r2SCAN+D4 predicts that a two-dimensional (2D) nanosheet of Ga1 In1 S2 (P6₃mc) (4 monolayers) (remark: doubtful) has a conduction band minimum below the vacuum level of 5.54 eV. PBE+D4 predicts that the Na2 O3 Te1(100) surface (Pma2) (21.2-Å-thick slab) has a conduction band minimum below the vacuum level of 1.49 eV. LAK gives the Fe1 S1 Te1(100) surface (Pmn2₁) (3.6-Å-thick slab) (remark: doubtful) a conduction band minimum below the vacuum level of 4.62 eV. LDA gives a two-dimensional (2D) nanosheet of α-SnO (3 monolayers) a conduction band minimum below the vacuum level of 4.04 eV. Experimentally, SnO (P4/nmm) has an electron affinity of 3.8 eV (printed film about 4 nm thick, UPS). HSE06 gives a sheet of GeSSe (P3m1) (1 layer) (remark: doubtful) a conduction band minimum below the vacuum level of 5.68 eV. LDA gives the 2H-SiGe(112̄0) surface (5.9 Å slab, dangling bonds saturated with H) a conduction band minimum below the vacuum level of 3.00 eV. HSE06@PBE gives a two-dimensional (2D) nanosheet of orthorhombic GeS (1 layer thick) a conduction band minimum below the vacuum level of 3.03 eV. In experiments on GeS (Pnma), the electron affinity is 4.11 eV (photoemission ionisation energy minus band gap). PBEsol predicts that the As3 B1 In2(112̄0) surface (P3m1) (8.0-Å-thick slab) has a conduction band minimum below the vacuum level of 4.20 eV. revPBE predicts that a (110) film of AlP (about 8 Å thick) has a conduction band minimum below the vacuum level of 4.21 eV. PBE predicts that the Br1 Ca1 P1 Sr1(110) surface (P4/mmm) (12.3-Å-thick slab) has a conduction band minimum below the vacuum level of 2.15 eV. PBE+D3(BJ) predicts that a two-dimensional (2D) nanosheet of beta-GaSe (4 monolayers) has a conduction band minimum below the vacuum level of 4.08 eV. Experiment gives GaSe (phase not stated) an electron affinity of 3.35 eV. PBEsol gives the O2 Zr1(100) surface (Pca2₁) (7.9-Å-thick slab) (remark: doubtful: the cells may differ in a second way, such as a distortion that only some of them made, so their differences needn't come from the stated change) a conduction band minimum below the vacuum level of 3.74 eV. When O2 Zr1 (phase not stated) is measured, the electron affinity is 2.4 eV. PBE+D3(BJ) predicts that a two-dimensional (2D) nanosheet of Bi1 Sb1 Te3 (P2/m) (1 layer thick) has a conduction band minimum below the vacuum level of 4.23 eV. PBE gives the Al1 In1 Mg1 O4(112̄0) surface (R3m) (8.2-Å-thick slab) a conduction band minimum below the vacuum level of 3.90 eV. PBEsol predicts that a (101̄0) slab of Te1 Zn1 (thickness ≈ 7 Å, S substituted for the outermost Te) has a conduction band minimum below the vacuum level of 4.06 eV. PBE gives the (111) surface of antifluorite Na2S (Fm-3m) (7.5 Å film) a conduction band minimum below the vacuum level of 1.61 eV. r²SCAN predicts that the (11-20) surface of Al5P3As2 (R3m) (7.9 Å film) has a conduction band minimum below the vacuum level of 4.31 eV. LDA gives the Ge4 Si1(100) surface (C2/m) (17.1 Å slab, dangling bonds saturated with H) (remark: doubtful: the cell's symmetry or starting geometry may have kept it from a lower structure) a conduction band minimum below the vacuum level of 3.86 eV. LDA gives a (110) film of MgSiN2 (about 10 Å thick (on the ordered crystal's own axes), with Be for the outermost Mg) a conduction band minimum below the vacuum level of 3.89 eV. PBE predicts that the F1 Li2 O2 V1(110) surface (C2/m) (7.9-Å-thick slab) has a conduction band minimum below the vacuum level of 2.75 eV. r²SCAN gives the (100) surface of In3Al2P5 (I-4m2) (6.1 Å film) a conduction band minimum below the vacuum level of 4.83 eV. LDA predicts that the (11-20) surface of MgCdSe2 (P3m1) (6.4 Å film) has a conduction band minimum below the vacuum level of 3.93 eV. PBEsol predicts that the Hf1 O4 Ti1(001) surface (P2₁) (10.1-Å-thick slab) has a conduction band minimum below the vacuum level of 1.84 eV. r2SCAN+SOC predicts that the B1 C1 La1(100) surface (I4mm) (8.0-Å-thick slab) has a conduction band minimum below the vacuum level of 1.35 eV.